Calculated properties

Task: estimate the r²SCAN result for AlAs4BIn2 in Amm2, no. 38 (constrained to the In2AlBP4 lattice).
Answer: average nearest-neighbor distance ⟨dNN⟩ 2.249 angstrom and d_avg (As site to first-shell neighbours) 2.266 angstrom

Q: What does PBEsol give for AlCo2Zr in P4/mmm, no. 123 (P4/mmm ordering, 33% unlike pairs)?
A: The crystallographic density Dx is 7.244 g/cm³ and the average nearest-neighbor distance ⟨dNN⟩ is 2.578 angstrom.

Task: estimate the r²SCAN result for Pt4TaV3 in Pmm2, no. 25.
Answer: crystallographic density Dx 15.35 g/cm³, average nearest-neighbor distance ⟨dNN⟩ 2.579 angstrom, cell parameter a 3.224 angstrom, b 6.435 angstrom, c 5.809 angstrom and mean distance d_avg of the 14 nearest atoms from the Pt site 2.894 angstrom

Q: What does r²SCAN give for Ni3Y2 in Cmce, no. 64 (constrained to the Sc2Ni3 lattice)?
A: The average nearest-neighbor distance ⟨dNN⟩ is 2.452 angstrom and the mean distance d_avg of the 15 nearest atoms from the Y site is 2.959 angstrom.

Q: What does HSE06+BSE give for beta-cristobalite silicon dioxide in I-42d, no. 122 (biaxially strained by -2.4% in the (100) plane)?
A: The electron–hole binding energy of the lowest direct excitonic state is 1.303 eV and the index of refraction at 589 nm (excitons included) is 1.540.
When unstrained SiO2 (quartz, P3121) is measured, the refractive index is 1.544 (optical frequencies). When unstrained SiO2 (α-quartz, P3121) is measured, the exciton binding energy is 0.6 eV (single crystal, approximate, absorption edge minus first exciton peak).

Q: What does PET-OMAD-S (machine-learned potential) give for InSr2 in P-62m, no. 189?
A: The lowest optical-branch frequency at the BZ center (negative for an imaginary mode) is 43.98 cm⁻¹.

Q: What does N12 give for CrH6Rb3 in Fm-3m, no. 225?
A: The electron effective mass m* is 0.83 m0.

Task: estimate the HSE06 result for PbS2 in P4/nmm.
Answer: atomic volume 22 Å³ per atom

Q: What does r²SCAN give for Na2NiS2 in Ibam (remark: not the ground state; doubtful)?
A: The atomic volume is 20 Å³ per atom.

Task: estimate the r²SCAN result for Mg5SSeTe3 in R3m, no. 160.
Answer: ΔHf -1.2 eV per atom

Task: estimate the M11-L result for C3MoTaTi in P3m1, no. 156 (uniaxially strained by -1% along [0001]).
Answer: N(E) within ~0.2 eV of EF 0.423 states/eV per atom

Task: estimate the PET-OMat-S (machine-learned potential) result for GaSc5Te4 in I4/m, no. 87.
Answer: stiffness matrix element C44 20.23 GPa, isotropic Poisson ratio (VRH) 0.285, longitudinal sound speed in the polycrystalline material 4.288 km s⁻¹, transverse elastic wave velocity in the polycrystal 2.351 km s⁻¹ and Debye temperature from elastic wave velocities 266.9 K

Task: estimate the r²SCAN result for InNiY in P-62m, no. 189 (biaxially strained by +3% in the (10-10) plane) (remark: doubtful).
Answer: E_strained − E_unstrained 13.30 meV/atom

Task: estimate the r²SCAN result for CmPt2 in Fd-3m (at 6 GPa).
Answer: atomic volume 18 Å³ per atom

Task: estimate the SevenNet-0 (machine-learned potential) result for CuNb4RhW2 in R-3m, no. 166.
Answer: ΔHf 0.0 eV per atom

Task: estimate the PBEsol result for GeSeU in I4/mmm, no. 139 (uniaxially strained by +1.5% along [001]).
Answer: net magnetization 0.6 μB/atom

Q: What does r²SCAN give for Cu2InRh in Pmm2, no. 25 (constrained to the RhAgCu2 lattice)?
A: The compression modulus is 199 GPa.

Q: What does HSE06 give for Re2STe7V2 in P3m1, no. 156?
A: The computed Eg is 0.0 eV.

Q: What does HSE06+D3(BJ) give for BrI3Mg4S2 in Cm, no. 8 (remark: doubtful)?
A: The electron effective mass m* is 0.40 m0.

Q: What does r²SCAN give for Ge4SiSn in P3m1, no. 156?
A: The atomic volume is 24 Å³ per atom.

Task: estimate the PBEsol result for Al5Rh2Ti in Cm, no. 8.
Answer: atomic volume 15 Å³ per atom

Task: estimate the SCAN result for Al2CoNi in Fm-3m, no. 225.
Answer: net magnetization 0.3 μB/atom

Task: estimate the MACE-MPA-0 (machine-learned potential) result for AuCdTi4 in Pmmn, no. 59.
Answer: atomic volume 18 Å³ per atom

Task: estimate the PET-MAD-S 1.6 (machine-learned potential) result for Pb5MgSe3S3 in P4/mmm.
Answer: atomic volume 27 Å³ per atom

Task: estimate the r²SCAN result for Al2Co4CrMn in P4/mmm, no. 123.
Answer: stiffness matrix element C13 159.1 GPa, stiffness matrix element C33 291.6 GPa, stiffness matrix element C44 166.2 GPa, largest on-site spin moment 3.057 μ_B, local orbital moment on the most magnetic species 0.013 μ_B and isotropic Poisson ratio (VRH) 0.267

Task: estimate the HSE06 result for CdCoF5 in Immm, no. 71 (ferromagnetic (110) sheets with alternating magnetization).
Answer: crystallographic density Dx 4.394 g/cm³ and average nearest-neighbor distance ⟨dNN⟩ 1.930 angstrom

Task: estimate the PBEsol result for AuCd2GaS4 in I-42m.
Answer: ΔHf -0.5 eV per atom

Task: estimate the r2SCAN+rVV10 result for CaCoLa2O12SrTe2 in R3, no. 146 (remark: doubtful).
Answer: reciprocal of the direction-averaged inverse hole effective mass 8.410 m0

Task: estimate the PBEsol result for BaPRu2Sb in I4mm, no. 107.
Answer: atomic volume 22 Å³ per atom

Q: What does PBEsol give for monoclinic Nb12O29 (biaxially strained by +0.8% in the (100) plane)?
A: The atomic volume is 14 Å³ per atom.
Measurements on unstrained Nb12O29 (C2/m) find a volume of 13.96 Å³/atom (diffraction).

Q: What does OFR2 give for Ag2GeHgSe2Te2 in Fmm2, no. 42?
A: The computed Eg is 0.0 eV.

Q: What does r²SCAN give for Cu3In2Sb3Sn in Cm, no. 8?
A: The cell parameter a is 14.97 angstrom, the b is 4.472 angstrom, the c is 6.488 angstrom, the crystallographic density Dx is 7.455 g/cm³, the average nearest-neighbor distance ⟨dNN⟩ is 2.761 angstrom and the conventional unit cell angle β is 112.0 °.